First-principles data

tetragonal rutile tin dioxide, ε_biax = +2.25% in the (001) plane by DFT (LDA) → cell volume per atom 12.1 Å³/atom; vs measured: unstrained SnO2 (P42/mnm): volume 11.91 Å³/atom (diffraction)
InAlN2 (P3m1) by revTPSS → cell volume per atom 13.1 Å³/atom
cubic perovskite barium stannate, pressurized to 20 GPa by DFT-PBE → theoretical band-gap energy 1.89 eV; vs measured: BaSnO3 (perovskite, Pm-3m) at ambient pressure: band gap 3.1 eV
rock-salt barium sulfide, ε_biax = -0.75% in the (111) plane by DFT-PBEsol → hole effective mass (harmonic mean over directions) 0.542 m_e, modulus of rigidity (Hill average) 26.35 GPa, Young's modulus E in the Hill approximation 66.89 GPa, E(ε) − E(0) 0.898 meV per atom, average in-plane stress (tensile positive) -0.548 GPa